Computed values

DFT-r2SCAN run on ZnMnSe2 (P-4m2) finished: energy of formation = -0.9 eV per atom
r2SCAN+rVV10 run on AlRbSi (P4/nmm, no. 129) finished: net moment = 0.0 μB per atom
DFT-PBE run on Co₃V₂TiSb₃ (Imm2, no. 44) finished: energy of formation = -0.3 eV per atom
r2SCAN+D4 run on HS₂O₃Cl₃ (P1̄, no. 2) finished: volume = 19 Å³ per atom
rev-vdW-DF2 run on Tl₂CN₂ (C2/m, no. 12) finished: density = 7.03 g/cm³, energy above competing phases = 115 meV/atom
r2SCAN, from the Fermi surface run on TiRh₃Te₆ (P3̄1c, no. 163) finished: mean plasma frequency = 1.88 eV
r2SCAN+U run on Fe₅Cu₃O₁₂ (Im3̄, no. 204) finished: volume = 10 Å³ per atom
DFT-HSE06 run on BeCa₂P₂ (Ibam, no. 72) finished: theoretical band gap = 1.5 eV
r2SCAN+U run on CoF₃ (C2/c, no. 15) finished: density = 4.01 g/cm³ [expt.: CoF3 (hexagonal, R-3c): density = 3.88 g/cm³]
G0W0 from r2SCAN run on pyrophyllite (AlSi₂O₆H) (P1̄, no. 2), start: r²SCAN finished: least direct gap by G0W0 from r2SCAN = 9.58 eV, excess of the least direct gap over the band gap by G0W0 from r2SCAN = 0.16 eV
r2SCAN+U run on BiCrTeO6 (P-31c) finished: volume = 13 Å³ per atom
DFT-PBE run on Na₂S₂O₆ (Pnnm, no. 58) finished: volume = 15 Å³ per atom
G0W0 from r2SCAN run on LiNa₂PO₄ (Pc, no. 7) finished: theoretical excess of the least direct gap over the band gap by G0W0, before the exciton = 0.11 eV
DFT-HSE06 run on ZnCa₂As₂ (Cmc2₁, no. 36) finished: theoretical band gap = 1.6 eV
r2SCAN+U run on MnCo₃O₄ (Pmn2₁, no. 31) finished: largest atomic moment = 3.96 μB, magnetisation = 0.48 T, lead of parallel spins over the best other order = -90 meV per magnetic atom
the Bethe-Salpeter equation (on r2SCAN's bands) run on Li2WO4 (R-3) finished: binding energy of the lowest singlet exciton by the Bethe-Salpeter equation = 3.182 eV, separation of the lowest singlet from the first that isn't dark = 243 meV, height of the lowest singlet exciton above the lowest triplet = 316.9 meV
r2SCAN+rVV10 run on CoO₂H (R3m, no. 160) finished: theoretical least direct gap = 1.85 eV
DFT-HSE06 run on ZrRhSb (F-43m) finished: theoretical least direct gap = 2.48 eV
DFT-PBE run on TlAu₃Rb₂ (Pmma, no. 51) finished: volume = 31 Å³ per atom [expt.: volume = 28.76 Å³/atom (293 K, diffraction)]
DFT-r2SCAN run on Al₂CaSi₂ (P3̄m1, no. 164) finished: net moment = 0.0 μB per atom
DFT-r2SCAN run on TiCsCl₃ (P6₃/mmc, no. 194) finished: density = 3.37 g/cm³, energy above competing phases = -49 meV/atom, cohesive energy = 3.93 eV/atom
r2SCAN+U run on MoAgF₆ (P1̄, no. 2) (remark: the magnetic order is undecided) finished: largest atomic moment = 0.54 μB, magnetisation = 0.09 T, lead of parallel spins over the best other order = 0.0 meV per magnetic atom
DFT-PBE run on CrCsF₃ (P4/mbm, no. 127) finished: volume = 18 Å³ per atom
G0W0 with spin-orbit coupling run on PbCs₂F₆ (P3̄m1, no. 164) finished: theoretical band gap = 7.5 eV